With HSE06, we obtain for MgZn$_5$Te$_6$ in P3m1, trigonal a calculated VBM–CBM gap of 2.3 eV.

With LDA, we obtain for CaLaAuCu in P3m1, trigonal (on the lattice of CaLaIrCu) a calculated VBM–CBM gap of 0.0 eV.

Calculations on ordered Sr$_{0.25}$Ba$_{0.75}$S in P4/mmm, tetragonal with HSE06 yield a calculated VBM–CBM gap of 3.2 eV.

With r²SCAN, we obtain for HgZnTe2 in Cm a calculated VBM–CBM gap of 0.5 eV.

Calculations on tetrafluorogermane in I$\bar{4}$3m, cubic (at 3 GPa) with LDA yield a calculated VBM–CBM gap of 4.3 eV.

With r²SCAN, we obtain for AgNbMoAl in P4mm a calculated VBM–CBM gap of 0.0 eV.

Calculations on SrTiN2 in P4/nmm with HSE06 yield a calculated VBM–CBM gap of 1.9 eV. As measured, it has a band gap of 1.63 eV (polycrystal, optical absorption edge).

With HISS, we obtain for Lu2PbI2 in R-3m a calculated VBM–CBM gap of 0.5 eV.

With rMGGAC, we obtain for NbV2B6 in P6/mmm a calculated VBM–CBM gap of 0.0 eV.

With HSE06, we obtain for Ga$_2$GeS in R$\bar{3}$m, rhombohedral a calculated VBM–CBM gap of 0.0 eV.

Calculations on In$_3$BN$_2$As$_2$ in Cm, monoclinic with HSE06 yield a calculated VBM–CBM gap of 0.0 eV.

With LDA (VWN), we obtain for Na$_2$SrPbI$_6$ in R3, rhombohedral a calculated VBM–CBM gap of 3.2 eV.

With r²SCAN, we obtain for FeRuB$_2$ in Imm2, orthorhombic a calculated VBM–CBM gap of 0.0 eV.

Calculations on MnHgCl$_2$ in C2/m, monoclinic with PBEsol (remark: doubtful) yield a calculated VBM–CBM gap of 0.7 eV.

With PBEsol+DMFT, we obtain for RuSbAs in P21/c a calculated VBM–CBM gap of 0.0 eV.

Calculations on CsH$_2$N in Cm, monoclinic with HSE06 yield a calculated VBM–CBM gap of 3.1 eV.